Simulation summary

compound, space group, system, method, remark, result, measured
wurtzite ZnS, P63mc, +2.4% uniaxial strain along [0001], HSE06@PBE, -, calculated smallest direct gap 3.305 eV, "unstrained ZnS (2H, P63mc): band gap = 3.91 eV (2 K, gap at Gamma)"
delafossite GaCuO2, R-3m, pressurized to 15 GPa, PET-OMAD-S (machine-learned potential), -, bulk modulus 229 GPa, "GaCuO2 (delafossite, R-3m) at ambient pressure: bulk modulus = 202 GPa (powder)"
tungsten titanium carbide WTiC, Cmmm, -, DFT-PBEsol, -, "density of states within about 0.2 eV of the Fermi level 0.508 states/eV per atom; Drude plasma energy (mean over directions) 4.553 eV; resistivity times mean free path, ρλ (mean over directions) 10.95 10⁻¹⁶ Ω m²", -
c-BAs, -, (001) plane strained biaxially by +1.5%, GFN1-xTB (tight binding), -, volume 13.3 Å³ per atom, unstrained BAs (F-43m): volume = 13.63 Å³/atom (diffraction)
NbZr2CN2, P-3m1, at the lattice parameters of Zr2VCN2, DFT-PBEsol, -, "resistivity times mean free path, ρλ (along c) 11.09 10⁻¹⁶ Ω m²", -
TiMoN2, Imm2, "-2.4% biaxial strain in the (001) plane, other dimensions held", DFT-PBE, doubtful: the gap is so narrow that the bands may be crossed or inverted, calculated smallest direct gap 0.061 eV, -
lithium iodide LiI, Fm-3m, (001) plane strained biaxially by +1.5%, CHGNet 0.3.0+D3(BJ) (machine-learned potential), -, volume 25.3 Å³ per atom, unstrained LiI (Fm-3m): volume = 27.00 Å³/atom (diffraction)
hexagonal GaN, -, -2% uniaxial deformation along [0001], PET-OMat-S (machine-learned potential), -, "energy relative to the unstrained cell 5.250 meV/atom; uniaxial stress, positive in tension -6.975 GPa", -
lanthanum aluminum germanide LaAl2Ge2, P-3m1, -, DFT-PBEsol, -, resistivity from phonons at 300 K (in the basal plane) 15.80 μΩ cm; resistivity from phonons at 300 K (along c) 85.63 μΩ cm; electron-phonon coupling constant λ 0.339; electrons' mean free path at 300 K 8.277 nm, -
GaBAs2, R3m, +1.5% uniaxial deformation along [0001], hybrid DFT (HSE06), -, calculated smallest direct gap 1.011 eV, -
rock-salt ScSe, -, -, DFT-PBEsol, -, bulk modulus 92 GPa, -
B2SbP, P-4m2, -, DFT-PBEsol, -, calculated band gap 0.47 eV, -
cooperite (PtS), -, -, DFT (r2SCAN), -, volume 18.7 Å³ per atom, volume = 18.36 Å³/atom (diffraction)
magnesium silver gold antimonide Mg4AgAu3Sb4, P-43m, -, DFT-PBEsol, -, calculated band gap 0.00 eV, -
NiCoSi2, P4/mmm, -, DFT-PBEsol, -, resistivity from phonons at 300 K (in the basal plane) 35.20 μΩ cm; resistivity from phonons at 300 K (along c) 34.45 μΩ cm; electron-phonon coupling constant λ 0.965; electrons' mean free path at 300 K 3.559 nm, -
strontium lead selenide Sr3PbSe4, Pm-3m, -, PET-OMAD-S (machine-learned potential), -, shear modulus (Hill average) 25.28 GPa; Young's modulus (Hill average) 63.60 GPa; highest zone-centre vibration of the computed cell 147.4 cm⁻¹; energy of mixing from SrSe and PbSe in the Fm-3m structure -6.246 meV/atom; Poisson's ratio (Hill average) 0.258; longitudinal speed of sound in a polycrystal 3.740 km/s, -